DFT-PBEsol gives perovskite potassium magnesium trifluoride an average volume per atom of 12.7 Å^3/atom. In the lab, KMgF3 (Pm-3m) shows a volume of 12.70 Å³/atom (diffraction).
DFT (r2SCAN) gives nickel antimonide (NiSb) [No. 216] (remark: doubtful: it includes the strain energy of another functional's geometry) a relative total energy (P63/mmc phase taken as zero) of 465.3 meV per atom.
DFT (r2SCAN) predicts that PtZnSi2 [P-3m1] has a D(EF) of 0.403 states/eV per atom and a mean carrier speed at the Fermi energy of 8.043 10⁵ m/s.
PET-OMat-S (machine-learned potential) gives infinite-layer CaFeO2 [No. 123] an average volume per atom of 12.8 Å^3/atom. In experiments on it, the volume is 12.69 Å³/atom (diffraction).